Ni11CuB12 [Cm], (001) surface, spin-restricted / r²SCAN / surface energy σ: 1.72 J m⁻²
LiBC [P6_3/mmc] / DD-RSH-CAM / calculated E_gap: 1.64 eV
CuMgBeInTe4 [I-4] / r²SCAN+rVV10 / tensile modulus: 58 GPa
RbHf4N5 [R-3m] / r²SCAN / ρ: 10.88 g/cm3 / energy above the convex hull of competing phases: 28 meV per atom / energy of cohesion: 6.69 eV per atom / N(EF): 0.16 per eV per atom
Cd2ScIn5O10F2 [I2_12_12_1] / r²SCAN+rVV10 / E_form: -2.15 eV per atom
Na15SrO(CN2)7(OH) [Cm] / r²SCAN+rVV10 / net magnetization: 0.00 μB per atom
Ni3CoTe8 [C2/m] / r²SCAN / ρ: 7.37 g/cm3 / energy above the convex hull of competing phases: -2 meV per atom / energy of cohesion: 3.29 eV per atom / N(EF): 0.42 per eV per atom
Si31C33 [P-43m] / HSE / net magnetization: 0.00 μB per atom
Cs2SnF4 [Pnma] / r²SCAN / volume: 23.0 A^3/atom
Ba4Sr12LaSbS16 [P-1] / HSE / calculated Eg^dir: 1.76 eV
Sr7Si21N32 [Pm] / HSE / calculated E_gap: 3.16 eV
Sr3ZrSi2O9 [P-3m1] / HSE / calculated Eg^dir: 5.67 eV
Ti2O3(HF)(OH)F·2H2O [P-1] / HSE / calculated Eg^dir: 4.67 eV
SrNd2Co2ThO8 [P4/mmm], (102) surface / r²SCAN / surface energy σ: 1.05 J m⁻²
Ca4Cr3VO16 [C222] / r²SCAN+U / bulk elastic modulus: 79 GPa
Ba12BiV7O32 [Cm], neutral vacancy on the O sublattice (v_O) / r²SCAN / M_tot(with vacancy) − M_tot(pristine): 0.00 μB
RuNbO4 [P2_1/c], (11-1) surface / r²SCAN / E_vac − EF: 5.29 eV
Bi3IrSi4Te12 [R3] / r²SCAN+rVV10 / modulus of elasticity in shear: 13 GPa / tensile modulus: 34 GPa
Zn2BeO3 [Imm2], (100) surface / r²SCAN / ionization energy: 6.28 eV
Ti2GaSnC [R3m], compare: mixture / GGA-PBEsol / PBEsol equilibrium volume: 15.60 A^3/atom / E_form at the PBEsol level: -0.634 eV per atom
Gd16ScAl15O47 [P1] / r²SCAN / modulus of elasticity in shear: 117 GPa / tensile modulus: 292 GPa
ThRu2P2 [Pnma], (001) surface / r²SCAN / surface energy σ: 1.65 J m⁻²
AlSi2C2N [Pmn2_1] / r²SCAN / modulus of elasticity in shear: 172 GPa / tensile modulus: 410 GPa
CuNi2O4 [Fd-3m] / r²SCAN / net magnetization: 0.14 μB per atom
Eu4As2O [I4/mmm], (103) surface / RPBE / ΔE_N (RPBE): 0.43 eV
Sr2MgHfO5 [Ima2], (100) surface / r²SCAN / ionization energy: 5.29 eV
NiBO3 [Cmcm] / r²SCAN / ρ: 4.53 g/cm3 / energy above the convex hull of competing phases: 108 meV per atom / energy of cohesion: 5.57 eV per atom / N(EF): 0.31 per eV per atom
ZnGaAlGeP4 [I-4], (110) surface / r²SCAN+rVV10 (remark: may be polar) / surface energy σ: 1.13 J m⁻²
wurtzite InN [P63mc] / r²SCAN / volume: 15.6 A^3/atom; vs measured: volume 15.39 Å³/atom (diffraction)
TiNb10VB24 [P-3m1] / r²SCAN / modulus of elasticity in shear: 215 GPa / tensile modulus: 514 GPa
Pt2GaGe3 [Pn-3m], (111) surface / r²SCAN / surface energy σ: 0.74 J m⁻²
Zr4O [R-3] / r²SCAN / ρ: 6.61 g/cm3 / energy above the convex hull of competing phases: 0 meV per atom / energy of cohesion: 6.34 eV per atom / N(EF): 0.34 per eV per atom